Calculations on Ta2W2Al [I4/mmm] (on the lattice of Ta2W2Cu) with PBEsol yield a theoretical band gap of 0.00 eV.
With r2SCAN, we obtain for CsAuF6 [R-3m] (-1% (0001) biaxial strain) a theoretical band gap of 2.90 eV.
With GW (G₀W₀@HSE06), we obtain for ScAlCO [P6_3mc] a theoretical band gap of 2.71 eV.
Calculations on In8SnPb [C2/m] (-0.8% (010) biaxial strain) with HSE06 yield a theoretical band gap of 0.00 eV.
Calculations on ordered Ca3In0.5Ga0.5O [Fm-3m] (pressure: 2 GPa) with HSE06 yield a theoretical band gap of 0.00 eV.
Calculations on AlVO4 [Cmcm] with HSE06 yield a theoretical band gap of 4.70 eV.
With MS1, we obtain for VNb2C2 [Immm] a theoretical band gap of 0.00 eV.
With PBEsol+DMFT, we obtain for MnCr2Se4 [P-1] (-3% (001) biaxial strain) a theoretical band gap of 0.26 eV.
With HSE06+D3(BJ), we obtain for Hf2TiSSe5 [Cm] (pressure: 3 GPa) a theoretical band gap of 0.15 eV.
With SCAN, we obtain for ordered KNa0.5Li0.5ZnSe2 [C222] (at the lattice parameters of K2NaLiZn2Te4) a theoretical band gap of 1.53 eV.
Calculations on B3 BeS with HSE06 yield a theoretical band gap of 4.16 eV. As measured, it has a band gap of 5.5 eV.
With HSE06, we obtain for Zr4Pt3NiGe4 [R3m] a theoretical band gap of 1.18 eV.
With r2SCAN, we obtain for KLi2As [R-3m] a theoretical band gap of 0.91 eV.
With OFR2, we obtain for YNb2Ru3 [P4/mmm] a theoretical band gap of 0.00 eV.
With HLE16, we obtain for tetragonal YOF [P4/nmm] (+3% shear strain between [110] and [001]) a theoretical band gap of 6.14 eV. Measurements on unstrained YOF (R-3m) find a band gap of 7.2 eV (powder).
With MS1, we obtain for NaAg3SnSe4 [P-43m] a theoretical band gap of 0.49 eV.